First-principles data

DFT (r2SCAN) predicts that BaZnGe [#194] has a volume of 27.6 Å³/atom.

DFT (r2SCAN) predicts that Ag3Te2Se [Immm] has a volume of 23.3 Å³/atom.

DFT (r2SCAN) gives K3ZnF5 [#140] a volume of 16.6 Å³/atom.

Measurements on Au2HfIn (Fm-3m) find a volume of 17.28 Å³/atom (diffraction). DFT (r2SCAN) predicts that Au2HfIn [#225] has a volume of 19.1 Å³/atom.

DFT (r2SCAN) predicts that Sc4NiSi8 [#25] has a volume of 16.2 Å³/atom.

DFT (r2SCAN) predicts that Sc2MoRu5B2 [P4/mbm] has a volume of 13.3 Å³/atom.

DFT (r2SCAN) predicts that Ca3Rh(CN)3 [P63/m] has a volume of 16.1 Å³/atom.

r2SCAN+rVV10 predicts that La2BrCl5 [Pm] has a volume of 27.1 Å³/atom.

r2SCAN+rVV10 predicts that Na2InNpCl6 [#146] has a volume of 28.2 Å³/atom.

DFT (r2SCAN) predicts that Zr9Ta4Pt [P63/mmc] has a volume of 21.8 Å³/atom.

r2SCAN+rVV10 gives AgGaI4 [I-4] a volume of 38.3 Å³/atom.

r2SCAN+rVV10 predicts that Rb3Y2NpSe6 [#12] has a volume of 30.8 Å³/atom.